First-principles data

Crystal & Symmetry & Method & Result & experimental value \\
\hline
VFe & Imma & PBEsol & volume 11 Å³/atom & VFe (Pm-3m): volume = 12.32 Å³/atom (diffraction) \\
Al1 Cu1 Se3 Zn1 & Cm, monoclinic & HSE06 & calculated smallest direct gap 1.772 eV & - \\
Cu6 Ge1 Mg1 & P4/mmm, tetragonal & PET-OMat-S (machine-learned potential) & formation energy 0.0 eV/atom & - \\
Al4 As4 S1 Zn1 & R3m, rhombohedral & r²SCAN0 & calculated band gap 3.1 eV & - \\